Computed values

We ran PBEsol, Reuss's bound at 300 K on beryllium sulfide (BeS) (Pm-3n, #223) and found that its PBEsol-calculated K_Reuss at room temperature is 72.4 GPa. Experimentally, BeS (F-43m) has a bulk modulus of 105 GPa.